Within OFR2, CaSbAsO6 (P-31m) is found to have a formation energy of -1.85 eV per atom. Within SevenNet-l3i5 (machine-learned potential), the strontium cadmium hydride Sr2CdH6 (I4/mmm) (remark: doubtful: it relaxed to a cell whose proportions differ from the given one's by over 8%) is found to have a formation energy of -0.28 eV per atom. Sn6Al2PN (C2/m) was studied in DFT-HSE06, where its density of electronic states g(E) within roughly 0.2 eV on either side of the Fermi level equals 0.362 states/eV per atom. intermetallic Cr2Rh3 (I4/mmm) was studied in TPSS, where its calculated band-gap energy equals 0.00 eV. Within PET-MAD-S 1.6 (machine-learned potential), the potassium vanadium nitride KVN2 (Fd-3m) is found to have a polycrystalline shear modulus in the Voigt-Reuss-Hill approximation of 35.53 GPa, a Young's modulus E in the Hill approximation of 96.25 GPa, an elastic stiffness coefficient c11 of 133.9 GPa, an elastic stiffness coefficient c12 of 98.44 GPa, an elastic stiffness coefficient c44 of 56.41 GPa and a Poisson's ratio (Hill) of 0.354. the indium scandium zinc oxide InScZnO4 (R3m) (+1% biaxial strain in the (0001) plane) was studied in DFT-r2SCAN, where its lattice constant a equals 3.446 Å, its unit-cell parameter c equals 26.22 Å, its density equals 5.342 g/cm³, its nearest-neighbor distance averaged over all atoms equals 2.042 Å, its distance from zinc to the closest atom in its first coordination shell equals 1.973 Å and its longest Zn bond length in the first coordination shell equals 2.052 Å. Within mBJ, the copper indium gallium sulfide Cu2InGaS4 (I-42m) is found to have an average electron effective mass of 0.23 m_e. SrCaFeSnO6 (F-43m) was studied in BEEF-vdW, where its calculated band-gap energy equals 0.00 eV. the tantalum molybdenum nitride Ta3MoN2 (P-3m1) (P-3m1 order with 25% unlike pairs) was studied in GAM, where its calculated band-gap energy equals 0.00 eV. NaAlSiSe4 (I-4) was studied in rSCAN (remark: doubtful), where its harmonic average of the effective mass of holes over crystal directions equals 1.439 m_e. Within rev-vdW-DF2, AsSeCl (P21/m) (remark: without LO-TO splitting) is found to have a highest optical phonon frequency at Γ of 265 cm-1. intermetallic TiTa2W5 (Pm) was studied in MACE-MPA-0 (machine-learned potential), where its polycrystalline shear modulus in the Voigt-Reuss-Hill approximation equals 99.22 GPa, its Young's modulus E in the Hill approximation equals 266.2 GPa, its Poisson's ratio (Hill) equals 0.342, its longitudinal acoustic velocity (polycrystalline average) equals 4.979 km/s, its transverse acoustic velocity v_T in polycrystalline form equals 2.442 km/s and its θ_D^el equals 320.2 K. Within r2SCAN+rVV10, C14 Laves phase TiCr2 (-2% biaxial strain in the (0001) plane) is found to have a density of electronic states g(E) within roughly 0.4 eV on either side of the Fermi level of 0.697 states/eV per atom, a strain energy E_s of 11.25 meV atom⁻¹ and an avg. in-plane stress (+ = tension) of -6.798 GPa. intermetallic NpSn3 (P4/mmm) was studied in DFT-HSE06, where its mean atomic volume equals 25.9 Å^3/atom. In experiments on NpSn3 (Pm-3m), the volume is 24.77 Å³/atom (diffraction). the sodium gallium chromium oxide NaGaCr2O8 (C2/m) was studied in PET-MAD-S 1.6+D3(BJ) (machine-learned potential), where its bulk modulus B_0 equals 52 GPa. Within DFT-HSE06, the iron nickel boride FeNi7B4 (Cmm2) (+1.5% shear strain between [001] and [010]) is found to have a total magnetic moment per atom of 0.39 μB/atom.